{"compound": "C20H14S2", "space_group": "P21/c", "method": "PET-OMat-S+D3(BJ) (machine-learned potential)", "remark": "doubtful: it relaxed to a cell whose proportions differ from the given one's by over 8%", "volume [Å³/atom]": 9.9, "lab value": "volume = 10.11 Å³/atom (93 K, diffraction)"}
{"compound": "C12H6Se6", "space_group": "C2/c", "system": "at 4 GPa", "method": "HSE06+D3(BJ)", "remark": "doubtful: the cell isn't fully relaxed", "volume [Å³/atom]": 12.1, "lab value": "C12H6Se6 (C2/c) at ambient pressure: volume = 16.01 Å³/atom (295 K, diffraction)"}